Simulation summary

When IrPdB (Fdd2) is measured, the volume is 12.26 Å³/atom (diffraction). Within r2SCAN, orthorhombic iridium palladium boride (IrPdB) [Fdd2] is found to have a volume of 12.4 Å³/atom.